Computed values

* silver gallium diselenide (P-4m2, No. 115), +0.8% uniaxial strain parallel to [110]: r2SCAN (remark: without LO-TO splitting) highest phonon wavenumber at q = 0 (without LO–TO splitting) 268 cm^-1 [experiment: unstrained AgGaSe2 (I-42d): highest zone-centre phonon = 252.1 cm⁻¹ (polarised infrared spectroscopy)]
* HfTiSi (Fmmm): HSE06 theoretical band gap 0.00 eV
* CaAu2Ge2 (I4/mmm, No. 139): HSE06 cell volume per atom 20.5 Å³ per atom [experiment: volume = 20.08 Å³/atom (diffraction)]
* Sc2SSe2 (Immm, No. 71): mBJ orientationally averaged effective hole mass (harmonic average) 0.397 mₑ
* MgBe2Se3 (Cc): r2SCAN orientationally averaged effective hole mass (harmonic average) 0.488 mₑ
* PbMg4Te2Se3 (Cm): HSE06 (remark: doubtful) orientationally averaged effective hole mass (harmonic average) 1.383 mₑ
* KSeO4 (P-1, No. 2): MACE-MPA-0 (machine-learned potential) cell volume per atom 18.4 Å³ per atom
* aluminium niobate (Pnc2, No. 30), +2.4% uniaxial deformation along [100], cell otherwise fixed: PBEsol lowest zone-center optical phonon frequency (negative if imaginary) 143.8 cm^-1
* Na2PdSe2 (Cmc21, No. 36): PBEsol cell volume per atom 22.2 Å³ per atom
* InGa3As2Sb2 (R3m, No. 160), biaxial ε_∥ = +3%, (11-20) plane: HSE06 strain energy per atom 18.55 meV atom⁻¹, mean in-plane stress (negative in compression) 3.274 GPa
* Ba4AgAu3Sb4 (C2, No. 5): r2SCAN cell volume per atom 31.5 Å³ per atom
* AlIn3P2Sb2 (Cm, No. 8): HSE06 formation energy per atom -0.29 eV/atom
* In2GaAlAs3P (Cm, No. 8), biaxial ε_∥ = +2%, (001) plane: r2SCAN theoretical band gap 0.81 eV
* MgNaAgSnS4 (I-4), +2.4% uniaxial strain along [001], other dimensions held: PBEsol theoretical smallest direct gap 1.306 eV
* Hf4CO (P2/m, No. 10): WC cell volume per atom 15.5 Å³ per atom
* HfWGa4 (F-43m, No. 216): HSE03 theoretical band gap 0.00 eV
* Cs2Rb4OTe2 (C2/m): r2SCAN average high-frequency dielectric constant 3.826, static refractive index n(0) averaged over directions 1.956
* Ta2Mn3Be (R-3m, No. 166): r2SCAN theoretical band gap 0.00 eV
* Mg2Zn2Se3Te (R3m, No. 160): r2SCAN lowest zone-center optical phonon frequency (negative if imaginary) 39.39 cm^-1
* Ag4CaAs2 (R-3m, No. 166): PET-OMat-S (machine-learned potential) isotropic shear modulus μ (Hill approximation) 18.11 GPa, isotropic Young's modulus in the Voigt–Reuss–Hill (VRH) scheme 49.65 GPa, single-crystal elastic constant C11 116.5 GPa, single-crystal elastic constant C12 64.48 GPa, single-crystal elastic constant C13 36.91 GPa, single-crystal elastic constant C33 83.61 GPa
* Ca3ZnO4 (Cmmm), -2.4% uniaxial strain along [001]: r2SCAN theoretical smallest direct gap 3.693 eV
* Bi3AsSe3Te3 (R3m, No. 160): r2SCAN+rVV10 CBM effective mass 0.12 mₑ
* Mg3IrAu2 (P4/mmm, No. 123): r2SCAN (remark: without LO-TO splitting) highest phonon wavenumber at q = 0 (without LO–TO splitting) 324 cm^-1
* Cu2NiSiSe4 (Fmm2, No. 42): SevenNet-0 (machine-learned potential) bulk modulus K 60 GPa
* wurtzite MgTe (P63mc): B1WC theoretical smallest direct gap 3.295 eV [experiment: band gap = 3.49 eV (β, wurtzite, direct)]
* NaBaAgSnTe2S2 (C2, No. 5): rev-vdW-DF2 (remark: doubtful: the cell and its end members may not have kept one structure) E_mix (ref. NaBaAgSnS4 and NaBaAgSnTe4, both I-4) 17.18 meV atom⁻¹
* CdZnS2 (R3m, No. 160), -2.4% uniaxial deformation along [0001], cell otherwise fixed: MACE-MPA-0 (machine-learned potential) strain energy per atom 4.711 meV atom⁻¹, uniaxial tensile stress (negative in compression) -2.750 GPa
* Sr2Pb4Te5S (C2/m, No. 12), using the Sr2Sn4Te5S cell parameters: r2SCAN theoretical smallest direct gap 1.549 eV
* Li2Nb2Se3S (P3m1): LDA formation energy per atom -1.26 eV/atom
* Pt4SnSi3S4 (P1, No. 1): r2SCAN orientationally averaged effective hole mass (harmonic average) 0.482 mₑ, maximum zone-centre phonon frequency ω_max of the modelled cell 418.2 cm^-1, E_mix (ref. PtSiS and PtSnS, both Pca21) 37.05 meV atom⁻¹
* rhombohedral BiFeO3 (R3c): PBEsol+U maximum local spin moment 4.268 Bohr magnetons [experiment: ordered moment = 4.11 μB (rhombohedrally distorted perovskite, single crystal, for Fe)]
* Au2ZnGa2 (P-3m1, No. 164), using the Pt2ZnGa2 cell parameters: r2SCAN electronic density of states near the Fermi level (within about 0.2 eV) 0.262 states/eV per atom, intraband plasma frequency ω_p (isotropic average) 6.937 eV, unscreened plasma energy in the basal plane 6.971 eV, bare c-axis plasma frequency ω_p,c 6.870 eV, ρ × λ (directional average) 11.44 10⁻¹⁶ Ω m², ρ_0λ within the basal plane 11.66 10⁻¹⁶ Ω m²